Simulation summary

According to LDA, C18H12N2Te2 (space group C2) (remark: doubtful: it includes the strain energy of another functional's geometry) has a formation energy from the elements of 0.12 eV per atom.
According to LAK, Cr5Se4 (space group I4/m) (remark: doubtful: it includes the strain energy of another functional's geometry) has a formation energy from the elements of 0.05 eV per atom.
At the r2SCAN level, Gd3TiO (space group P-4m2) (remark: doubtful) shows a formation energy from the elements of -1.07 eV per atom.
According to LDA, TaPd (space group P4/nmm) has a formation energy from the elements of -0.39 eV per atom.
According to PET-MAD-S 1.6 (machine-learned potential), LiAg2SbSe4 (space group I-4) has a formation energy from the elements of -0.40 eV per atom.
According to r2SCAN, Nb4AlSn (space group I422) has a formation energy from the elements of -0.08 eV per atom.
According to PBEsol, Fe2Hf3Si4 (space group C2/m) has a formation energy from the elements of -0.79 eV per atom.
At the PBEsol level, Mo2WIr3AlGe2 (space group Pm) shows a formation energy from the elements of -0.08 eV per atom.
According to HSE06, Pd2GeSi (space group P21) (remark: doubtful: it includes the strain energy of another functional's geometry) has a formation energy from the elements of -0.46 eV per atom.
According to PBEsol, Ga4NP2As (space group P3m1) has a formation energy from the elements of -0.23 eV per atom.
According to HSE06, AlSbSe4 (space group C2/m) (remark: doubtful: it includes the strain energy of another functional's geometry) has a formation energy from the elements of -0.38 eV per atom.
According to r²SCAN+D3(BJ), AuSnAs (space group C2) (remark: doubtful: it includes the strain energy of another functional's geometry) has a formation energy from the elements of -0.08 eV per atom.
According to vdW-DF2, Sr2CuZn2Sb3 (space group P63/mmc) (remark: doubtful: it includes the strain energy of another functional's geometry) has a formation energy from the elements of -0.55 eV per atom.
According to PBEsol, K7Ag5Sb4O16 (space group P2) has a formation energy from the elements of -1.23 eV per atom.
According to PET-OMat-S (machine-learned potential), Ba4MgIn3 (space group R-3m) has a formation energy from the elements of -0.33 eV per atom.
According to HSE06, Ti2VMoSe8 (space group Cm) (remark: doubtful: it includes the strain energy of another functional's geometry) has a formation energy from the elements of -0.92 eV per atom.
According to r2SCAN, YSn3 (space group I4/mmm) has a formation energy from the elements of -0.40 eV per atom. In the lab, YSn3 (Pm-3m) shows a formation enthalpy of -209.2 kJ/mol, or -0.5421 eV/atom (calorimetry).
According to HSE06, PbSiGe2 (space group Pmm2) has a formation energy from the elements of 0.24 eV per atom.
At the r2SCAN level, PtPdIr6Si4 (space group Pm) shows a formation energy from the elements of -0.51 eV per atom.
According to PET-OMat-S (machine-learned potential), BaMg2Cd3 (space group P4/mmm) has a formation energy from the elements of -0.17 eV per atom.
According to r2SCAN, Mg2Pt10As3P (space group C2) has a formation energy from the elements of -0.36 eV per atom.
At the PBEsol level, ZnNi3S4 (space group P-43m) shows a formation energy from the elements of -0.29 eV per atom.
At the LDA level, Ti3Ru2Cu (space group P-3m1) (remark: doubtful: it includes the strain energy of another functional's geometry) shows a formation energy from the elements of -0.51 eV per atom.
According to optPBE-vdW, ScAu4As2 (space group P42/mnm) has a formation energy from the elements of -0.12 eV per atom.